Calculated properties

We ran PBE+D3 on orthorhombic cobalt monoboride [Pnma] and found that its cell volume per atom is 7.5 Å³/atom. When it is measured, the volume is 7.86 Å³/atom (diffraction). When Zr2Ag [I4/mmm] is calculated with revPBE+D3, the cell volume per atom is 20.2 Å³/atom. Experiment gives Zr2Ag (I4/mmm) a volume of 21.08 Å³/atom (diffraction).